Pd3Te2 (P-421m) was studied in DFT (r2SCAN), where its volume equals 22.4 Å³ per atom.
Within hybrid DFT (HSE06), Ba2 S5 Y2 (P21/m, no. 11) is found to have a ΔHf of -2.34 eV/atom.
Within DFT (r2SCAN), Ag2 Hf1 O5 Rh1 (C2/m, no. 12) is found to have a magnetization M of 0.00 μ_B/atom.
Within DFT (PBEsol), C3 Cr1 Fe5 (P2/m, no. 10) is found to have a shear modulus of 113 GPa and a Young's modulus E of 295 GPa.
Within DFT (r2SCAN), Mn9Pd9C2 (P42/m) is found to have a volume of 14.2 Å³ per atom.
Within DFT (r2SCAN), C2 W1 Zr1 (R-3m, no. 166) is found to have a ρ of 10.81 g/cm3, an energy relative to competing phases of 115 meV per atom, an E_coh per atom of 7.70 eV/atom and a density of states at the Fermi level of 0.27 per eV per atom.
Within r²SCAN+rVV10, NaV3O8 (P21/m) is found to have a compression modulus of 62 GPa.
Ca2 Co1 N2 Ni1 (Pmmm, no. 47) was studied in DFT (PBEsol), where its compression modulus equals 117 GPa.
Within r²SCAN+rVV10, Co1 Si1 Te4 (C2/c, no. 15) is found to have a ρ of 6.80 g/cm3, an energy relative to competing phases of 76 meV per atom, an E_coh per atom of 3.40 eV/atom and a density of states at the Fermi level of 0.43 per eV per atom.
Ba3 O7 V2 (I4/mmm, no. 139) was studied in r²SCAN+U, where its ΔHf equals -2.91 eV/atom.
Within DFT (r2SCAN), Ge1 Mg1 Mn1 (P4/nmm, no. 129) is found to have a maximum on-site magnetic moment of 3.58 Bohr magnetons, a net magnetization of 0.00 T, a Fermi-level spin polarization magnitude of 0.00 % and a min(E_non-FM) − EFM of -145 meV per magnetic atom. When it is measured, the ordered moment is 3.3 μB (for Mn, give or take 0.1, if the moments lie in the basal plane, at 2 K, by neutron diffraction).
Ni2MoO6 (P1) was studied in r²SCAN+U, where its ρ equals 5.09 g/cm3, its energy relative to competing phases equals 258 meV per atom and its density of states at the Fermi level equals 0.05 per eV per atom.
Ba1 Mg2 Sb2(01-11) (P-3m1, no. 164) was studied in r²SCAN+rVV10, where its surface energy equals 0.50 J/m^2.
Within DFT (r2SCAN), Br1 Hf1 I2 (C2/m, no. 12) is found to have a ΔHf of -1.12 eV/atom.
Er1 O9 Ru3 (R-3m, no. 166) was studied in DFT (r2SCAN), where its volume equals 12.6 Å³ per atom.
GaSi2 (Pmna) was studied in DFT (r2SCAN), where its volume equals 20.1 Å³ per atom.
Within DFT (r2SCAN), Mn3Pd4In (Pmma) is found to have a shear modulus of 55 GPa and a Young's modulus E of 146 GPa.
Within DFT (r2SCAN), VPd5Se (P4/mmm) is found to have a magnetization M of 0.00 μ_B/atom.
Al5 Fe3 Li1 Pd1 (R3m, no. 160) was studied in DFT (PBEsol) (remark: the magnetic order is undecided), where its maximum on-site magnetic moment equals 1.10 Bohr magnetons, its net magnetization equals 0.20 T, its Fermi-level spin polarization magnitude equals 61 % and its min(E_non-FM) − EFM equals 3 meV per magnetic atom.
Cs2LaF5 (Pnma) was studied in DFT (r2SCAN), where its ΔHf equals -3.71 eV/atom.
Within r²SCAN+U, Ni2 O4 Sr1 (P-1, no. 2) is found to have a ρ of 5.32 g/cm3 and an energy relative to competing phases of 54 meV per atom.
Within diffusion Monte Carlo on cohesion (with LDA's fixed nodes), Mg1 O6 Sc2 Zr1 (R3, no. 146) is found to have an atomisation energy per atom calculated with diffusion QMC of 6.81 eV/atom.
C4 Ga5 (P-1, no. 2) was studied in DFT (r2SCAN), where its ρ equals 5.02 g/cm3, its energy relative to competing phases equals 82 meV per atom, its E_coh per atom equals 4.88 eV/atom and its density of states at the Fermi level equals 0.21 per eV per atom.
Ni8 Sn1(211) (I4/mmm, no. 139) was studied in DFT (PBEsol), where its surface energy equals 2.20 J/m^2.
Mo1 Ni2 Si2 (C2/c, no. 15) was studied in DFT (r2SCAN), where its magnetization M equals 0.00 μ_B/atom.
Within DFT (r2SCAN), B6 Ba1 O1(111) (P4/mmm, no. 123) is found to have a surface energy of 1.59 J/m^2.
Within DFT (r2SCAN), Ni2 O6 Te1 (P312, no. 149) is found to have a ΔHf of -0.96 eV/atom.
As4 Nb2 Sr3 (C2/c, no. 15) was studied in DFT (r2SCAN), where its ρ equals 4.97 g/cm3, its energy relative to competing phases equals 159 meV per atom, its E_coh per atom equals 4.25 eV/atom and its density of states at the Fermi level equals 0.31 per eV per atom.
Within r²SCAN+rVV10, SrTaCu2As3 (C2) is found to have a volume of 22.2 Å³ per atom.
Within r²SCAN+U, Ag2HfVO5 (C2/c) is found to have a volume of 13.8 Å³ per atom.
Within DFT (r2SCAN), O7 Tl2 W2(010) (P21/c, no. 14) is found to have a VBM depth below vacuum of 5.93 eV.
Within hybrid DFT (HSE06), B12 H9 Mg1 (C2/m, no. 12) is found to have a theoretical minimum direct band gap of 5.44 eV.